{"compound": "orthorhombic GaScYN₃", "space_group": "Imm2", "method": "rSCAN", "remark": "doubtful: it includes the strain energy of another functional's geometry", "energy of formation [eV per atom]": -1.36}
{"compound": "tetragonal LaOCl", "space_group": "P4/nmm", "method": "DFT (r2SCAN)", "remark": "doubtful", "hole mass (harmonic mean over directions) [m_e]": 1.155}
{"compound": "cubic VO₂", "space_group": "Fm-3m", "method": "PET-OMat-S (machine-learned potential)", "volume [Å³ per atom]": 9.2, "experiment": "VO2 (P21/c): volume = 9.79 Å³/atom (diffraction)"}
{"compound": "tetragonal Cu₂PF", "space_group": "P-4m2", "method": "vdW-DF-cx", "remark": "doubtful: it relaxed to a cell whose proportions differ from the given one's by over 8%", "elastic constant C44 [GPa]": -0.83}
{"compound": "trigonal Pb₄SiC₃", "space_group": "P3m1", "system": "at p = 6 GPa", "method": "DFT (LDA)", "density of states within about 0.2 eV of the Fermi level [states/eV per atom]": 0.250}
{"compound": "CsCl-type TiCo", "method": "MACE-MPA-0 (machine-learned potential)", "remark": "without LO-TO splitting", "top optical phonon [cm⁻¹]": 158}
{"compound": "orthorhombic AlInSbAs", "space_group": "Pmm2", "method": "WC", "volume [Å³ per atom]": 28.3}
{"compound": "trigonal SnZnPAs", "space_group": "P3m1", "method": "MACE-MPA-0 (machine-learned potential)", "energy of formation [eV per atom]": -0.17}
{"compound": "trigonal Zn₅Cd₂MgTe₈", "space_group": "P3m1", "method": "DFT (PBE)", "volume [Å³ per atom]": 31.5}
{"compound": "rhombohedral Bi₄Te₂Se", "space_group": "R-3m", "system": "uniaxial strain ε = +1.6% along [1-100]", "method": "GFN1-xTB (tight binding)", "volume [Å³ per atom]": 30.0}
{"compound": "tetragonal V₂GdLaO₆", "space_group": "P4/mmm", "method": "PBE+U", "remark": "not the ground state; doubtful", "density of states within about 0.2 eV of the Fermi level [states/eV per atom]": 0.660, "spin polarisation near the Fermi level [%]": 56.15}
{"compound": "Co2BeGa", "space_group": "Fm-3m", "system": "on the lattice of Co2MnGa", "method": "DFT (LDA)", "mean Fermi velocity [10⁵ m/s]": 3.567, "largest spin moment on one atom [μB]": 0.000}
{"compound": "tetragonal InNi₂La₂", "space_group": "P4/mbm", "system": "[110], [001] shear strain component = +1.5%", "method": "LAK", "density of states within about 0.2 eV of the Fermi level [states/eV per atom]": 0.669}
{"compound": "trigonal Hg₃S₂Se", "space_group": "P3m1", "method": "DFT (PBEsol)", "bulk modulus [GPa]": 57}
{"compound": "hexagonal SnGe₃I₈", "space_group": "P-6m2", "method": "rev-vdW-DF2", "volume [Å³ per atom]": 39.5}
{"compound": "monoclinic GeZrO₄", "space_group": "P2₁/c", "method": "DFT (PBEsol)", "volume [Å³ per atom]": 11.2, "experiment": "GeZrO4 (I41/a): volume = 10.41 Å³/atom (diffraction)"}